First-principles data

Li2ThBi2 in P-3m1 by DFT-r2SCAN → Debye temperature (elastic) 192.7 K
SnGe in Amm2, under uniaxial strain of -1.5% in the [100] direction by DFT-PBEsol → D(E) averaged from about 0.2 eV below to about 0.2 eV above E_F 0.387 states/eV per atom, uniaxial stress (tension positive) -1.604 GPa
LaAu in Pnma by BEEF-vdW → theoretical E_g 0.0 eV
HfNb3Co8Cu4 in Pm-3m by PBEsol+DMFT → largest local d moment surviving at long times in the paramagnet 0.128 μB, maximum short-time (τ = 0) d-shell moment 1.729 μB, quasiparticle mass enhancement factor m*/m_b 1.369
Zr3NbMg2C2 in P3m1 by DFT-HSE06 → D(E) averaged from about 0.2 eV below to about 0.2 eV above E_F 0.572 states/eV per atom, G_Hill 51.41 GPa, E_VRH 132.3 GPa, stiffness matrix element C11 239.0 GPa, stiffness matrix element C12 75.17 GPa, stiffness matrix element C13 33.87 GPa
SrZn5P4 in P-3m1 by optB86b-vdW → D(E) averaged from about 0.2 eV below to about 0.2 eV above E_F 0.121 states/eV per atom
NpAl3 in Pm-3m, under uniaxial strain of +4.5% in the [110] direction by DFT-HSE06 (remark: not the ground state) → total magnetic moment per atom 1.0 μ_B/atom
TaPd in P4/nmm, ε_biax = +3% in the (001) plane by DFT-r2SCAN → mean atomic volume 17 Å³/atom
SrZnO2 in R-3m, ε_biax = +1% in the (10-10) plane by vdW-DF2 → conduction-band effective mass 0.48 m₀
InGeTe3 in R-3 by PET-MAD-S 1.6+D3(BJ) (machine-learned potential) → mean atomic volume 31 Å³/atom
MnBi2FeO6 in R-3 by vdW-DF-C09 → total magnetic moment per atom 0.7 μ_B/atom
C11H20As2O3 in P1 by DD-r2SCANH → theoretical E_g 6.0 eV
FePtNi3 in Imm2 by PET-OMat-S (machine-learned potential) → formation energy -0.1 eV per atom
Y3Pd2Mg4 in C2/m, lattice parameters set to Y3Pd2Zn4 values by DFT-PBEsol → D(E) averaged from about 0.2 eV below to about 0.2 eV above E_F 0.693 states/eV per atom
Cs2ReF6 in P-3m1 by DFT-PBEsol → onset of the high-absorption region (α ≥ 10/μm) 5.645 eV, reflectance (589 nm) 6.545 %, refractive index at 589 nm 1.688, extinction coefficient k at 589 nm 0.000, refractive index at 193 nm 1.153, extinction coefficient k at 193 nm 0.256
Sc5IrGa2 in I4/mmm by DFT-r2SCAN → D(E) averaged from about 0.2 eV below to about 0.2 eV above E_F 0.772 states/eV per atom, G_Hill 34.26 GPa, E_VRH 91.70 GPa, stiffness matrix element C11 154.9 GPa, stiffness matrix element C12 53.58 GPa, stiffness matrix element C13 78.61 GPa
cubic perovskite SrSnO3, ε_biax = +3% in the (111) plane by SG4 → theoretical E_g 0.7 eV; vs expt.: unstrained SrSnO3 (Pnma): optical gap 4.1 eV (roughly, an indirect gap, at an unstated temperature)
La6Co2Pt in P-31m by DFT-r2SCAN → theoretical density 6.368 g cm⁻³, average nearest-neighbor distance 2.781 angstrom, lattice constant a 7.162 angstrom, unit-cell parameter c 6.729 angstrom, mean distance between the platinum site and the 6 closest atoms 2.924 angstrom
NbPtS2Se2 in Cm by r2SCAN+D3(BJ) → theoretical density 6.866 g cm⁻³, average nearest-neighbor distance 2.431 angstrom, lattice constant a 13.12 angstrom, lattice constant b 3.503 angstrom, unit-cell parameter c 6.001 angstrom, cell angle beta (conventional cell) 116.6 deg
LiGa6Al in P4/mmm, P = 10 GPa by M06-SX → theoretical E_g 0.0 eV
NdCu2GeP in I4mm by DFT-r2SCAN → mean atomic volume 17 Å³/atom
In2S2Se in I41md by DFT-HSE06 (remark: doubtful: it includes the strain energy of another functional's geometry) → formation energy -0.6 eV per atom
Rb2PbBr4 in C2/m, lattice parameters set to Rb2PbI4 values by DFT-PBEsol → theoretical E_g 2.5 eV
C3S2 in Cmce, +3% [100]/[010] shear strain by rev-vdW-DF2 → theoretical E_g 1.7 eV
87R-SiC in R3m, +1.5% uniaxial strain along [1-100] by DFT-HSE06 → avg. transverse strain ε_T -0.211 %
LuInSn2 in P4/nmm, +4.5% [110]/[001] shear strain by DFT-r2SCAN → D(E) averaged from about 0.2 eV below to about 0.2 eV above E_F 0.433 states/eV per atom, E(ε) − E(0) 2.199 meV/atom, stress in shear 0.307 GPa
Ca3NiMnO6 in R-3c, ε_biax = -1.2% in the (11-20) plane by PBEsol+U (remark: not the ground state) → theoretical E_g 2.5 eV
KAuH2S2 in Pm by DFT-r2SCAN (remark: doubtful) → hole conductivity effective mass (directional harmonic mean) 1.945 m₀
PCl5 in P21/c by rVV10 → bulk modulus K 9 GPa
Cs2Cu2Cd2Se3S in Cm, under uniaxial strain of +1.5% in the [100] direction by DFT-r2SCAN → conduction-band effective mass 0.32 m₀
VCuAl in P4/nmm, -1.5% biaxial strain in the (100) plane by PET-OMAD-S (machine-learned potential) → E(ε) − E(0) 2.403 meV/atom, average of the two in-plane principal stresses (tension taken as positive) -1.916 GPa
Bi2WO6 in Aea2, ε_biax = -4.5% in the (001) plane by DFT-HSE06 → mean atomic volume 13 Å³/atom; vs expt.: unstrained Bi2WO6 (Pca21): volume 13.53 Å³/atom (296 K, diffraction)